Simulation summary

[r2SCAN meta-GGA] Ti₁₂Si₁₂C₂₃As (P3m1) (remark: doubtful: the moment doesn't fit the electron count, so bands are partly filled on this k-mesh): largest local spin magnetic moment μ_spin = 0.152 Bohr magnetons
[GGA-PBEsol] CdIn₂Se₄ (I-42m), (101)-oriented surface, 15.5 Å film: calculated E_gap = 0.83 eV [measured: bulk CdIn2Se4 (P-42m): band gap 1.55 eV (photocurrent spectral response in a photoelectrochemical cell)]